DFT results

crystal  symmetry  case  functional  remark  result  observed
CsAuPbTe₂ (cesium gold lead telluride)  Cmme, orthorhombic  -  GGA-PBEsol  doubtful  ε∞ (isotropic average) 7.385; mean long-wavelength refractive index 2.717  -
La₃Y₃InGa₂Ge₃  C2, monoclinic  +1.5% biaxial strain in the (001) plane  PET-OMat-S (machine-learned potential)  -  mean atomic volume 26.9 A^3/atom  -
ScHf₄N₄ (scandium hafnium nitride)  I4/m, tetragonal  -  HISS  -  electronic density of states near the Fermi level (within about 0.2 eV) 0.268 states/eV per atom  -
EuGe2-type calcium disilicide  -  -  GGA-PBEsol  -  unit-cell parameter a 3.869 Å; lattice constant c 4.832 Å; density 2.551 g/cc; nearest-neighbor distance averaged over all atoms 2.589 Å  a = 3.85, c = 5.2 Å (diffraction); CaSi2 (C12, R-3m): density 2.5 g/cm³